First-principles data

Formula, Space group, Case, Functional, Remark, Result, experimental value
Ca8PdAu5, No. 82, -, optB86b-vdW, -, DOS within ~0.4 eV of EF 0.522 states/eV per atom, -
RhPdO2, No. 166, "neutral antisite rhodium on the palladium sublattice (Rh(Pd)), 28-atom cell", BEEF-vdW, -, DOS within ~0.4 eV of EF 0.370 states/eV per atom, -
Sr4PSe2, No. 63, "sulfur substituting for phosphorus (S(P)), 1 in 6", GGA-PBEsol, -, DOS within ~0.4 eV of EF 0.496 states/eV per atom, -
Au12CuIn3, No. 123, "tin substituting for indium (Sn(In)) (site 1 of 2), 1 in 6", r²SCAN+SOC, -, DOS within ~0.4 eV of EF 0.321 states/eV per atom, -
CSi3, No. 67, -, GFN1-xTB (tight binding), -, DOS within ~0.4 eV of EF 0.291 states/eV per atom, -
ordered MoGe0.5Si1.5, No. 99, -, vdW-DF3-opt2, -, DOS within ~0.4 eV of EF 0.149 states/eV per atom, -
Y8PtSe3S4, No. 166, "neutral interstitial hydrogen (H(i)), 32-atom cell", MVS, -, DOS within ~0.4 eV of EF 0.400 states/eV per atom, -
Pd2BiTe3, No. 164, "phosphorus substituting for tellurium (P(Te)), 1 in 18", GGA-PBEsol, -, DOS within ~0.4 eV of EF 0.470 states/eV per atom, -
TaIr7, Fm-3m, "neutral Ta-on-Ir antisite (next to 10 Ir and 2 Ta), 32-atom cell", GGA-PBEsol, -, DOS within ~0.4 eV of EF 0.742 states/eV per atom, -
γ′-trinickel aluminide, -, -, WC, -, DOS within ~0.4 eV of EF 0.944 states/eV per atom; spin polarization near EF -28.08 %; maximum local spin moment 0.254 μ_B, "ordered moment = 0.075 μB (cubic Cu3Au type (L1_2), for Ni, magnetisation)"
silver antimony ditelluride, No. 164, "neutral vacancy on the tellurium sublattice (V(Te)) (next to 6 Sb), 36-atom cell", BEEF-vdW, "doubtful: the cells may differ in a second way, such as a distortion that only some of them made, so their differences needn't come from the stated change", DOS within ~0.4 eV of EF 0.398 states/eV per atom, -
BaAu2GeSn, No. 129, "neutral vacancy on the barium sublattice (V(Ba)), 30-atom cell", HISS, -, DOS within ~0.4 eV of EF 0.388 states/eV per atom, -